Simulation summary

Compound, Space group, Case, Theory, Remark, Result, observed
Na2ZrCl6, R-3, "sheet, 2 layers", MS-PBEl, doubtful: the result may have an error that comes from the set-up or the analysis, electron effective mass m* 2.99 m_e, -
zirconium monosulfide, "P4/nmm, no. 129", -, GGA-PBEsol, -, volume per atom 17.3 Å³ per atom, volume 19.88 Å³/atom (diffraction)
chalcopyrite ZnGeAs2, I-42d, "Se substituting for Ge, 1 in 8", HSE06, -, calculated maximum bandgap in the neighbourhood of the Fermi energy 0.316 eV; calculated gap between the highest occupied and lowest unoccupied levels 0.316 eV, "undoped ZnGeAs2 (chalcopyrite, I-42d): band gap 1.15 eV (at Γ)"
ScTaO4, P2/m, -, r²SCAN+D3(BJ), -, volume per atom 13.1 Å³ per atom, -
Cd5Hg3Se4Te4, Pm, "Cl substituting for Te (site 1 of 4), 1 in 8", GGA-PBEsol, doubtful, substitution energy E_sub -0.16 eV, -
CrAl2, I41/amd, -, r²SCAN, -, unit-cell edge length a 3.848 Å; lattice parameter c 23.76 Å; crystal density 4.001 g/cm^3; average nearest-neighbor distance 2.687 Å; smallest interatomic separation 2.667 Å, -
CoCrFeO4, Imma, -, PBEsol+DMFT, not the ground state, largest long-lived d-shell local moment in the paramagnetic state 4.749 μ_B; maximum short-time (τ = 0) d-shell moment 4.773 μ_B, -
MoWSSe3, "R3m, no. 160", "substitutional fluorine on the sulfur site, substitution level 1/4", r²SCAN+D3(BJ), -, unit-cell edge length a 3.265 Å; lattice parameter c 38.35 Å; average distance from the dopant site to its 3 nearest neighbors 2.261 Å; ΔV_atom/V_atom -0.670 %, -